As measured, PbBiO2Cl (Cmcm) has an optical gap of 2.45 eV (at an unstated temperature, by diffuse reflectance, on a powder). With HSE, we obtain for PbBiO2Cl (Cmcm) a theoretical smallest direct gap of 3.109 eV.
With GGA-PBEsol, we obtain for MgGe2ZnO4 (P3m1) a mean electron effective mass of 0.96 m_e.
With WC, we obtain for SmCo₂Al₃ (P6/mmm) (+1.5% equibiaxial strain in (0001)) a spin polarisation near the Fermi level of 71.67 % and a largest spin moment on one atom of 5.549 μB.
With EAM (force field), we obtain for L10 AuCu (P4/mmm) (+2% biaxial strain in the (001) plane, other dimensions held) (remark: doubtful: it relaxed to a cell whose proportions differ from the given one's by over 8%; without LO-TO splitting) a highest zone-center phonon frequency of 180 cm-1.